Calculated properties

r²SCAN gives Rb2Ag2ThS4 (C2/m, no. 12) a V/N of 27 Å³/atom.

r²SCAN gives Ti2TaNbC4 (P2/m, no. 10) a V/N of 11 Å³/atom.

GFN1-xTB (tight binding) gives In5GaP5As (P3m1, no. 156) a V/N of 26 Å³/atom.

PET-OMAD-S+D3(BJ) (machine-learned potential) predicts that In6WO12 (R-3) (+3% biaxial strain in the (0001) plane) has a V/N of 13 Å³/atom. As measured, unstrained In6WO12 (R-3) has a volume of 12.19 Å³/atom (diffraction).

GGA-PBEsol gives Sr2Ca4TeSe5 (C2/m, no. 12) (remark: doubtful: it relaxed to a cell whose proportions differ from the given one's by over 8%) a V/N of 28 Å³/atom.

GGA-PBEsol gives CsVBr6 (C2/m, no. 12) a V/N of 34 Å³/atom.

GGA-PBEsol predicts that TaVGe2Si2 (Amm2, no. 38) has a V/N of 14 Å³/atom.

r²SCAN predicts that Hf2MoPt (P4/mmm, no. 123) has a V/N of 18 Å³/atom.

r2SCAN0+SOC predicts that AuZrAsO5 (C2/c, no. 15) has a V/N of 15 Å³/atom.

DFT-LDA predicts that Zr3Au2Ga (P4/mmm, no. 123) has a V/N of 18 Å³/atom.

DFT-LDA predicts that B1 NaBr has a V/N of 25 Å³/atom. As measured, it has a volume of 26.65 Å³/atom (305 K, diffraction).

GGA-PBEsol gives WRu3 (P4/mmm, no. 123) a V/N of 14 Å³/atom.